Simulation summary

## In2GaAs2Sb in P3m1, +3.6% [1-100]/[0001] shear strain
r²SCAN results
calculated energy gap: 0.00 eV

## Sn4S5Se3 in P3m1
HSE06@PBE results
calculated energy gap: 1.20 eV
expt.: SnS1.25Se0.75 (alloy, P-3m1): optical gap 1.71 eV (300 K, piezoreflectance)

## Ru2PtNi in Cmmm, cell parameters taken from Fe2PtNi
GGA-PBE results
calculated energy gap: 0.00 eV

## Ga2AlB3N6 in R3, at 3 GPa
r2SCANh results
calculated energy gap: 2.81 eV

## WReS4 in P-6m2
optB88-vdW results
calculated energy gap: 0.00 eV

## gallium monosulfide (GaS) in R-3m, biaxially strained by +2.4% in the (0001) plane, cell otherwise fixed
r2SCANh results
calculated energy gap: 1.87 eV
expt.: GaS (3-layer polytype, R-3m): band gap 2.55 eV (film, room-temperature photoluminescence)

## Cd2HgZn3Te6 in P3m1, P3m1 order with 20% unlike pairs
GGA-PBEsol results
calculated energy gap: 0.34 eV

## MoSSe in P63mc
PBE+D3(BJ) results
calculated energy gap: 0.67 eV
expt.: MoSSe (P3m1): band gap 1.96 eV (film, 1 layer, 13 K, scanning tunnelling spectroscopy)

## BePS3, sheet
GGA-PBEsol results
calculated energy gap: 2.03 eV

## Pb2HfTiO6 in R3m
HSE06 results
calculated energy gap: 4.02 eV

## lithium niobite (LiNbO2) in P63/mmc, biaxially strained by +2% in the (11-20) plane, cell otherwise fixed
GGA-PBEsol results
calculated energy gap: 1.50 eV

## tungsten(IV) oxide (WO2) in P63/mmc
HSE06@PBE results
calculated energy gap: 1.84 eV

## ScIn2GaO6 in R3, [1-100] axis strained uniaxially by +2%
HSE06 results
calculated energy gap: 3.99 eV

## gallium(III) arsenide (GaAs) in Pa-3, cell parameters taken from InAs
GGA-PBEsol results
calculated energy gap: 0.00 eV
expt.: unstrained GaAs (F-43m): band gap 1.42 eV (300 K, bulk)

## α-quartz silicon dioxide in P3221
HSE03 results
calculated energy gap: 7.22 eV
expt.: band gap 9.0 eV (quartz, approximate)

## 1T-SnSSe
GW (G0W0 from LDA) results
calculated energy gap: 1.15 eV
expt.: SnSSe (alloy, P-3m1): band gap 1.59 eV (nanostructure, diffuse reflectance)

## SnGeSb4Se8 in Cm, ε_biax = -1.5% in the (010) plane
r²SCAN results
calculated energy gap: 0.41 eV

## orthorhombic perovskite barium titanium oxide, biaxially strained by +3.6% in the (001) plane, cell otherwise fixed
HSEsol results
calculated energy gap: 3.65 eV
expt.: unstrained BaTiO3 (tetragonal perovskite): band gap 3.2 eV (approximate value)

## Ag4InBi in P-6m2
SCAN results
calculated energy gap: 0.00 eV

## Si7Ge in P-43m
GW (G0W0 from PBE) results
calculated energy gap: 0.89 eV

## rock-salt SnTe in Fm-3m
r²SCAN results
remark: doubtful: the gap is so narrow that the bands may be crossed or inverted
calculated energy gap: 0.12 eV
expt.: band gap 0.2 eV

## MoWO6 in P4mm, uniaxially strained by +3% along [100], zero transverse strain
HSE06@PBE results
calculated energy gap: 1.76 eV

## cubic CsPbF3 in Pm-3m
r²SCAN results
calculated energy gap: 3.18 eV

## caesium dibromochloride (CsBr2Cl) in P4/mmm
HSE06@PBE results
remark: doubtful: the step to a band edge, which was taken from another method's bands, may not hold here
calculated energy gap: 2.84 eV

## CoNiBr4, isolated sheet
HSE03 results
calculated energy gap: 2.72 eV

## Sr2PdO3 in Immm, -0.75% biaxial strain in the (100) plane
GGA-PBE results
calculated energy gap: 0.21 eV

## InCl3, sheet, on the lattice of InBr3
GGA-PBE results
calculated energy gap: 3.24 eV

## AlB3N4 in Imm2, external pressure of 6 GPa
HSE06@PBE results
calculated energy gap: 3.24 eV

## Bi3SbTe6 in R3m
PBE0 results
calculated energy gap: 0.84 eV

## Hf6CoNi3Si6 in Cm, ε_biax = +0.75% in the (001) plane
PW91 results
calculated energy gap: 0.00 eV

## TiSi2O6 in C222, external pressure of 2 GPa
GGA-PBEsol results
calculated energy gap: 4.30 eV

## HfWTi2O8 in Cmm2
r2SCAN+rVV10 results
calculated energy gap: 0.00 eV